Simulation summary

According to optB88-vdW, MgZnO2 (space group R-3m) has a calculated band gap E_g of 2.80 eV. As measured, MgZnO2 (alloy, P63mc) has a band gap of 4.5 eV (film).
At the SCAN level, WReSe4 (space group P-6m2) shows an electronic DOS in a window of about ±0.2 eV centered on the Fermi energy of 0.395 states/eV per atom, a spin polarisation near the Fermi level of 62.49 % and a maximum site-projected spin moment of 0.787 Bohr magnetons.